Calculated properties

NaBiO3 (space group Fd-3m) was studied in r²SCAN, where its mean atomic volume equals 15.5 Å³/atom. Experimentally, NaBiO3 (R-3) has a volume of 14.31 Å³/atom (diffraction).

Ti$_2$Mo$_3$S$_{10}$ (space group Cm) (wavelength: 633, thickness: 10) was studied in r2SCAN, from the optical spectrum, where its plasma frequency of the conduction electrons equals 1.43 eV.

silver indium sulfide (AgInS$_2$) (space group R$\bar{3}$m) was studied in r2SCAN+rVV10, where its lowest optical phonon frequency equals 69 cm⁻¹ and its ω$_{max}$(Γ) with LO–TO splitting equals 284 cm⁻¹.

Within r²SCAN, Ti$_4$Re$_3$Al (space group Im$\bar{3}$m) is found to have a mean atomic volume of 15.1 Å³/atom.